1. Al2W3O12 [Pbcn]: revPBE+D3 (remark: D3 may have made this false) computed minimum direct band gap 4.59 eV
2. MnWO4 [P2/c]: r2SCAN0 volume per atom 11 A^3/atom; vs experiment: volume = 11.53 Å³/atom (diffraction)
3. CuHg(SeO₃)₂ [No. 14]: DFT (PBE) (remark: it relaxed far from the starting structure; in its own antiferromagnetic order) net spin moment 0.0 μ_B/atom
4. KCu₃S₂ [No. 12]: revPBE computed minimum direct band gap 0.54 eV; vs experiment: band gap = 1.46 eV (powder, UV-vis absorption)
5. D023 HfAl₃: revPBE+D3 volume per atom 16 A^3/atom
6. L12 NbRh₃: MACE-MPA-0 (a learned potential that was trained on PBE), at its own relaxed structure and not DFT's volume per atom 15 A^3/atom; vs experiment: volume = 14.43 Å³/atom (diffraction)
7. pyrite-type CoSe₂: revPBE E_form -0.2 eV atom⁻¹; vs experiment: formation enthalpy = -92.5 kJ/mol (298.15 K, from cell measurements at 343 to 431 K, electrochemical cell)
8. Fe₃P [No. 82]: revPBE c33 271 GPa, c44 82.6 GPa, c66 90.7 GPa